First-principles data

| crystal | space group | case | method | result | lab value |
|---|---|---|---|---|---|
| trigonal Cr2ZrO8 (chromium zirconium oxide) | P-3m1, #164 | (0001) surface plane, without spin polarization | DFT (r2SCAN) | ionization energy 8.9 eV | - |
| Cr3Al2C | P4132 | (110) surface, no spin | DFT (r2SCAN) | surface energy 2.0 J/m2 | - |
| ZrNBr | R-3m | - | r2SCAN+D4 | energy of formation -1.9 eV/atom | - |
| tetragonal MgHg2 intermetallic | I4/mmm, #139 | (101) surface plane | DFT-PBEsol | surface energy 0.7 J/m2 | - |
| heterosite FePO4 | - | - | r2SCAN+U | volume 11 Å³/atom | volume = 11.32 Å³/atom (diffraction) |
| Ti6N5 | C2/m | - | DFT (r2SCAN) | elongation of the equilibrium shape 1.03; flatness of the equilibrium shape 1; share of the equilibrium shape on its main form of face 67 %; mean surface energy of the equilibrium shape 1.654 J/m²; formation energy of a 5 nm particle -1.695 eV per atom; sphericity of the equilibrium shape 0.81 | - |
| monoclinic BaPbO2 (barium lead oxide) | C2/c, #15 | atoms: as cut, against: Si | G0W0 from r2SCAN | computed band gap by G0W0 2.89 eV | - |
| tetragonal Li8Cd intermetallic | I4/mmm, #139 | - | DFT (r2SCAN) | energy of formation -0.1 eV/atom | - |